1. nickel tungstate (NiWO4) (space group P2/c, No. 13): RPBE spin moment at the Ni site 1.54 μB [lab value: ordered moment = 2.25 μB (for Ni, by neutron diffraction, on a single crystal)]
2. sodium trihydrogen selenite (NaH3Se2O6) (space group P21/c, No. 14): r²SCAN E_form -1.1 eV per atom [lab value: formation enthalpy = -1316.6 kJ/mol (single crystal, 298.15 K, solution/reaction calorimetry)]
3. monoclinic bismuth manganite (space group C2/c, No. 15): PBEsol spin moment at the Mn site 3.36 μB [lab value: BiMnO3 (monoclinic perovskite, C2): ordered moment = 3.2 μB (for Mn, 20 K, neutron powder diffraction)]
4. calcium carbide (CaC2) (space group I4/mmm, No. 139): optB88-vdW a-axis lattice constant 3.849 angstrom, unit-cell edge length c 6.370 angstrom [lab value: a = 3.89, c = 6.38 Å (I, tetragonal)]
5. matlockite-type SrClF (space group P4/nmm): revPBE+D3 a-axis lattice constant 4.137 angstrom, unit-cell edge length c 7.011 angstrom [lab value: a = 4.11 Å (E0_1 type)]
6. alpha-potassium nitrate: PBE E_form -1.0 eV per atom [lab value: formation enthalpy = -117.76 kcal/mol (niter, 298 K)]
7. Ag2CrO4 (space group Pnma): LAK E_form -1.3 eV per atom [lab value: formation enthalpy = -731.5 kJ/mol (298 K, Barin's thermochemical tables)]
8. orthorhombic tin selenide (space group Pnma, No. 62): r²SCAN+rVV10, corrected for spin-orbit coupling computed band gap 0.8 eV [lab value: band gap = 0.8 eV (orthorhombic layered (GeS type), single crystal, 300 K, optical reflectance)]
9. EuPO4 (space group P21/c): r²SCAN+rVV10 spin moment at the Eu site 5.99 μB
10. EuPd2Si2 (space group I4/mmm, No. 139): LAK (remark: in its own antiferromagnetic order) net magnetic moment μ 0.0 Bohr magnetons per atom
11. Dy3Ga5O12 (space group Ia-3d): r²SCAN0 (remark: 4f levels left out) computed band gap 6.6 eV
12. defect stannite HgIn2Te4: r²SCAN a-axis lattice constant 6.266 angstrom, unit-cell edge length c 12.840 angstrom [lab value: a = 6.186, c = 12.37 Å (defect stannite)]
13. nickel orthotellurate (Ni3TeO6) (space group R3, No. 146): RPBE spin moment at the Ni site 1.52 μB [lab value: ordered moment = 2.03 μB (for Ni, neutron powder diffraction)]
14. Bi4GeTe7 (space group P-3m1): vdW-DF-cx a-axis lattice constant 4.353 angstrom, unit-cell edge length c 23.797 angstrom [lab value: a = 4.351 Å (trigonal)]
15. tungsten oxytetrafluoride (WOF4) (space group P-1, No. 2): HSE06, corrected for spin-orbit coupling (remark: it relaxed far from the starting structure) computed direct band gap 6.54 eV
16. cesium tetrachlorocuprate (Cs2CuCl4) (space group Pnma, No. 62): B3LYP E_form -1.6 eV per atom
17. beryllium (Be) (space group P63/mmc, No. 194): PBE a-axis lattice constant 2.262 angstrom, unit-cell edge length c 3.569 angstrom [lab value: a = 2.286, c = 3.583 Å (hcp, 291 K)]
18. cotunnite-type lead bromide (space group Pnma, No. 62): LAK E_form -1.1 eV per atom [lab value: formation enthalpy = -278.7 kJ/mol (standard enthalpy quoted from a thermochemical table)]
19. MgCr2O4 (space group Fd-3m): vdW-DF3-opt2 (remark: in its own antiferromagnetic order) net magnetic moment μ 0.0 Bohr magnetons per atom
20. LaFe4Sb12 (space group Im-3): BEEF-vdW polycrystalline shear modulus G 55.0 GPa, polycrystalline elastic modulus E 133 GPa, isotropic Poisson ratio ν 0.214, elastic stiffness coefficient c11 178 GPa, elastic stiffness coefficient c12 28.1 GPa, elastic stiffness coefficient c13 28.1 GPa [lab value: shear modulus = 57 GPa (skutterudite, 298 K, 99% dense), Young's modulus = 141 GPa (ultrasound and nanoindentation), Poisson's ratio = 0.23 (skutterudite, 298 K, 99% dense)]
21. Ti5Ge3 (space group P63/mcm, No. 193): AM05 a-axis lattice constant 7.494 angstrom, unit-cell edge length c 5.139 angstrom [lab value: a = 7.552, c = 5.234 Å (Mn5Si3 type (D8_8), X-ray diffraction)]
22. beta-magnesium molybdate: r²SCAN crystal cohesive energy 5.61 eV per atom
23. Ba6BiB3S12 (space group P21/c, No. 14): RPBE (remark: it relaxed far from the starting structure) volume 28 Å³/atom [lab value: volume = 25.68 Å³/atom (293 K, diffraction)]
24. CePt2 (space group Fd-3m, No. 227): PBEsol volume 19 Å³/atom
25. claudetite I (arsenic trioxide), on the r2SCAN+rVV10 structure: PBE0 computed direct band gap 5.96 eV [lab value: band gap = 4.0 eV (monoclinic)]
26. Pt (space group Fm-3m): r²SCAN+rVV10 B_0 286 GPa [lab value: bulk modulus = 280 GPa (polycrystal, annealed, commercial purity)]
27. Ti2GeC MAX phase (space group P63/mmc, No. 194): MS2 longitudinal sound speed c_l 7.59 km s⁻¹, transverse sound velocity 4.56 km s⁻¹, T_Debye 636 K [lab value: Debye temperature = 625 K (211 MAX phase, calorimetric)]
28. Cs2KMnF6 (space group Fm-3m, No. 225): HSEsol net magnetic moment μ 0.4 Bohr magnetons per atom
29. EuCdGeSe4 (space group Ama2): r²SCAN spin moment at the Eu site 6.84 μB
30. AlB2-type MgB2 (space group P6/mmm): r²SCAN+D3 a-axis lattice constant 3.055 angstrom, unit-cell edge length c 3.488 angstrom [lab value: a = 3.085, c = 3.522 Å (hexagonal AlB2-type, 300 K, single-crystal x-ray diffraction)]
31. Rb2CuVS4 (space group Fddd, No. 70), on the r2SCAN+rVV10 structure: G0W0 from r²SCAN, plus r²SCAN's shift by spin-orbit coupling computed direct band gap 2.75 eV
32. zinc-blende boron arsenide: HSE06+D3 (remark: of the electrons alone, at long wavelengths) refraction index 2.97, refractive index anisotropy (Δn) 0.000 [lab value: refractive index = 3.04 (zincblende, at 908 nm)]